CaZn2P2 (P-3m1): calculated and measured properties

Lattice thermal conductivity at 300 K
- calculated, Boltzmann equation in PET-MAD, on a structure that the potential relaxed and DFT didn't, by the Boltzmann equation in a learned potential: 6.58 W/(m K)
- experiment: 3.3 W/(m K) (thermal conductivity, 295 K, experimental lattice thermal conductivity)